Formula  Symmetry  Case  Functional  Remark  Result  measured
C₂FeLu  #129  -  PET-OMat-S (machine-learned potential)  -  bulk modulus 191 GPa  -
wurtzite ZnSe  P63mc  -2.25% uniaxial strain along [1-100], other dimensions held  r2SCAN  -  mean electron effective mass 0.13 electron masses  unstrained ZnSe (F-43m): electron mass = 0.13 m_e
BiGeRb  #186  -  N12  -  shear modulus (Hill average) 11.67 GPa; Young's modulus (Hill average) 29.61 GPa; elastic constant C11 40.15 GPa; elastic constant C12 18.59 GPa; elastic constant C13 10.52 GPa; elastic constant C33 34.71 GPa  -
Al₃BaCu₆Eu₂  #12  -  HSE06  -  density of states within about 0.4 eV of the Fermi level 0.421 states/eV per atom; spin polarisation near the Fermi level 1.07 %; largest spin moment on one atom 6.961 μB  -
Sc₂SnTe  #122  -  MS2  doubtful: it includes the strain energy of another functional's geometry  formation energy -0.35 eV per atom  -
RhNiPt2Al4  Imm2  -  PBEsol  -  formation energy -0.89 eV per atom  -
ordered LaTiHf₀.₅Zr₀.₅Pt₂  #21  -  r2SCAN+SOC  -  density of states within about 0.2 eV of the Fermi level 0.762 states/eV per atom  -
C₁₄H₈AuSb₆O₂  #2  at 3 GPa  rVV10  -  calculated band gap 0.00 eV  -
Cd₂O₄Ti  #95  on the lattice of Zn2TiO4  PBEsol  -  hole mass (harmonic mean over directions) 1.145 m_e  -
ordered Rb₀.₅K₀.₅PbP  #156  on the lattice of RbKPb2As2  HSE06  -  calculated smallest direct gap 1.056 eV; hole mass (harmonic mean over directions) 0.505 m_e  -
ordered CdSe₀.₅Te₀.₅  #156  +1% biaxial strain in the (11-20) plane  r2SCAN  -  volume 32.3 Å³ per atom  -
CuS₂Y  #166  -  B1WC  -  calculated smallest direct gap 3.602 eV  -
CrN₇Ti₅Zr  #160  -  SevenNet-l3i5 (machine-learned potential)  -  volume 9.8 Å³ per atom  -
AuClI₂Na₄  #2  -  PET-MAD-S 1.6 (machine-learned potential)  -  bulk modulus 20 GPa  -
chalcopyrite BCuSe₂  #122  -  HSE06  -  lattice constant a 5.322 Å; lattice constant c 9.578 Å; density 5.688 g/cm³; mean distance to the nearest neighbour 2.160 Å  -
HfTaTe₈Zr₂  #12  -  LDA  -  density of states within about 0.4 eV of the Fermi level 0.452 states/eV per atom  -
AgO₃V  #148  -  HSE06  -  onset of strong absorption (10 per μm) 3.358 eV; reflectance at 589 nm 18.39 %; refractive index at 589 nm 2.502; extinction coefficient at 589 nm 0.000; refractive index at 193 nm 2.096; extinction coefficient at 193 nm 1.312  -
Ag₂Co₂CuRh  #12  -  HSE06  -  density of states within about 0.4 eV of the Fermi level 0.294 states/eV per atom; spin polarisation near the Fermi level -17.05 %; largest spin moment on one atom 2.282 μB  -
FeZrF6  P4/mmm  P4/mmm order with 67% unlike pairs  PET-OMat-S (machine-learned potential)  -  energy relative to the Fm-3m order 48.52 meV/atom  -
Ag₃HfNaS₄  #44  -  MS0  doubtful  hole mass (harmonic mean over directions) 0.860 m_e  -
C₁₀F₈  #14  +2.4% uniaxial strain along [010], other dimensions held  HSE06+D3(BJ)  doubtful  hole mass (harmonic mean over directions) 8.604 m_e  -
Cs3OsS4  I4/mmm  -  HSE06  -  net magnetic moment 0.12 μB per atom  -
CdCu₂S₂Se₂Sn  #5  -  PET-MAD-S 1.6 (machine-learned potential)  -  formation energy -0.50 eV per atom  -
NbO₇ScY₂  #63  -  optPBE-vdW  -  hole mass (harmonic mean over directions) 2.695 m_e  -
Ag₂AlTe₄Zn  #42  -  PET-OMat-S (machine-learned potential)  -  energy relative to the I-4 order -7.238 meV/atom  -
Ga2AlB2As5  Cm  Cm order with 50% unlike pairs  MACE-MPA-0 (machine-learned potential)  -  volume 19.4 Å³ per atom  -
B11 AgTi  #129  -0.8% uniaxial strain along [110]  LAK  doubtful  mean Fermi velocity 4.468 10⁵ m/s  -
PtS₆SnZr  #156  +1% biaxial strain in the (0001) plane, other dimensions held  MVS  -  mean electron effective mass 0.70 electron masses  -
Fe₄NbTa₄V₃  #10  -  OFR2  -  calculated band gap 0.00 eV  -
AuPd₃Y₂  #99  -  HSE06  -  bulk modulus 103 GPa  -
Au2CoGeS4  Pmn21  spins ferromagnetic  r2SCAN  -  largest spin moment on one atom 2.366 μB  -
MnN₃Sr₃  #176  +1% biaxial strain in the (0001) plane  MS-PBEl  doubtful  spin polarisation near the Fermi level 70.40 %  -